Formula  Space group  System  observed  Functional  Remark  Volume [Å³ per atom]
K4BeAs2  R-3m  -  volume 34.33 Å³/atom (diffraction)  DFT-PBEsol  -  33.6
monoclinic Ni3Ga2Sn2  Cm  -  -  DFT-PBE  -  16.5
CoNi3Ge2Si2  Pm  +1.5% biaxial strain in the (001) plane  -  AM05  -  12.5
rocksalt barium telluride  -  under uniaxial strain of -1.5% in the [111] direction  unstrained BaTe (Fm-3m): volume 42.62 Å³/atom (diffraction)  DFT-PBEsol  -  42.1
PrMnCo  Ima2  -1.2% biaxial strain in the (001) plane  -  MACE-MPA-0 (machine-learned potential)  doubtful: it relaxed to a cell whose proportions differ from the given one's by over 8%  17.6
monoclinic TiPdPt2Si3Ge  Pm  -  -  DFT-PBEsol  -  15.4
tetragonal DyNbS4  I-4m2  under 3 GPa  -  MACE-MPA-0 (machine-learned potential)  -  23.8
HfO2  Pca21  -  HfO2 (P21/c): volume 11.53 Å³/atom (diffraction)  DFT (r2SCAN)  -  11.0
CdZnO2  P-4m2  -  -  revPBE+D3  -  14.6
NaCl-type rubidium hydride  -  +0.75% (001) biaxial strain  unstrained RbH (Fm-3m): volume 27.50 Å³/atom (diffraction)  DFT-PBE  -  28.0
hexagonal Li6CTe  P-6m2  -  -  PET-OMat-S (machine-learned potential)  -  15.5
WMoSe4  P-6m2  -  -  GFN1-xTB (tight binding)  -  19.4